Formula; Space group; System; measured; Functional; Calculated energy band gap [eV]
C4Ge2Si3Sn3; P3m1, trigonal; at 10 GPa; -; PBE; 0.0
AlCl6Cs2In; Fm-3m, cubic; in the Cs2InAlBr6 lattice; -; HSE06@PBE; 4.1
zinc-blende tin carbide; -; -; -; PBEsol; 0.8
Al3GaO6; R-3, rhombohedral; -; Al3GaO6 (alloy, R-3c): band gap 7.88 eV (film, XPS energy-loss onset); GW (G0W0@PBE); 7.0
Bi2GaSbTe6; -; ultrathin sheet, in the Bi2InSbTe6 lattice; -; PBEsol; 0.5
LiBiSe2; R-3m; -; -; HSE06@PBE; 1.5
AlN4Sc3; C2/m, monoclinic; -1.6% isotropic strain within the (001) plane; -; vdW-DF-cx; 0.2
ScInGaAlO6; R3; -1.5% biaxial strain in the (0001) plane; -; rev-vdW-DF2; 3.2
zirconium silicate (ZrSiO4); R-3m, rhombohedral; at 6 GPa; ZrSiO4 (I41/amd) at ambient pressure: band gap 7.1 eV (estimate from synchrotron-excited luminescence spectra); HSE06@PBE; 5.2
AsGa5Sb4; R3m, rhombohedral; +2% isotropic strain within the (10-10) plane; unstrained GaAs0.2Sb0.8 (alloy, F-43m): band gap 0.68 eV (polycrystal, 300 K, optical); PBEsol; 0.0
CNTa2; P4/mmm, tetragonal; -; -; LAK; 0.0
LiNaO6Ta2; R3, rhombohedral; -; -; PBE0@PBE; 5.9